Ag5SbS4 [Cmc21] by HSE06 → calculated largest energy gap near the Fermi level 1.557 eV, calculated energy gap between occupied and unoccupied states 1.557 eV; vs experiment: band gap 1.6 eV (stephanite)
AlB2As3 [I-4m2], Pb_Al, 1/9 substitution by HSE06 → calculated largest energy gap near the Fermi level 0.714 eV, calculated energy gap between occupied and unoccupied states 0.000 eV
In3Ga3P5As [Pm] by HSE06 → calculated largest energy gap near the Fermi level 1.252 eV, calculated energy gap between occupied and unoccupied states 1.252 eV
Mg2Cd4Se5Te [P1], As substituting for Se (site 5 of 5), 1 in 20 by HSE06 → calculated largest energy gap near the Fermi level 1.436 eV, calculated energy gap between occupied and unoccupied states 0.000 eV
BeAg2SiSe4 [I-4] by PBEsol+U → calculated largest energy gap near the Fermi level 1.261 eV, calculated energy gap between occupied and unoccupied states 1.261 eV
TlSnBr3 [Cmcm], S substituting for Br (4-fold site), 1 in 18 by HSE06 → calculated largest energy gap near the Fermi level 1.482 eV, calculated energy gap between occupied and unoccupied states 0.000 eV
In2Al3P5 [C2], Ge_In, 1/6 substitution by DD-r2SCANH → calculated largest energy gap near the Fermi level 1.737 eV, calculated energy gap between occupied and unoccupied states 0.598 eV, net spin magnetic moment per cell 1 μB, largest local magnetic moment (spin contribution) 0.142 μB
FeZrBr6 [C2/m], Cr_Fe, 1/4 substitution by r2SCAN0 (remark: doubtful) → calculated largest energy gap near the Fermi level 1.910 eV
cubic antiperovskite Ca3SiO, Bi_Si, 1/7 substitution by HSE06 → calculated largest energy gap near the Fermi level 0.514 eV, calculated energy gap between occupied and unoccupied states 0.000 eV; vs experiment: undoped Ca3SiO (Pnma): band gap 0.87 eV (powder, diffuse reflectance)
MgIn2GeO6 [R3], neutral Vac_Mg, 40-atom host supercell by GW (G₀W₀@r2SCAN) → calculated largest energy gap near the Fermi level 2.211 eV
Rb2PtC4N4 [Imma], P_N (2-fold site), 1/16 substitution by HSE06 (remark: doubtful: the cell isn't fully relaxed) → calculated largest energy gap near the Fermi level 3.882 eV, calculated energy gap between occupied and unoccupied states 3.882 eV
Sr2HFCl2 [P-4m2], Br_Cl, 1/16 substitution by HSE06 → calculated largest energy gap near the Fermi level 5.561 eV, calculated energy gap between occupied and unoccupied states 5.561 eV
Cs2PdI2Br4 [I4/mmm], Se substituting for Br, 1 in 16 by HSE06 → calculated largest energy gap near the Fermi level 0.642 eV, calculated energy gap between occupied and unoccupied states 0.000 eV
Na4AgI5 [R-3m], neutral Vac_Na (site 2 of 2), 30-atom host supercell by HSE06 → calculated largest energy gap near the Fermi level 3.611 eV, calculated energy gap between occupied and unoccupied states 0.000 eV, net spin magnetic moment per cell 1 μB, largest local magnetic moment (spin contribution) 0.149 μB
HfGe2SiO8 [Pm], neutral Si vacancy, 48-atom cell by PBEsol (remark: doubtful: the moment doesn't fit the electron count, so bands are partly filled on this k-mesh) → calculated largest energy gap near the Fermi level 2.026 eV, calculated energy gap between occupied and unoccupied states 0.000 eV
barium tellurate (BaTeO4) [P2_1/c], Se_O (site 3 of 4), 1/32 substitution by r2SCAN0 (remark: doubtful: the cell isn't fully relaxed) → calculated largest energy gap near the Fermi level 4.837 eV, calculated energy gap between occupied and unoccupied states 4.837 eV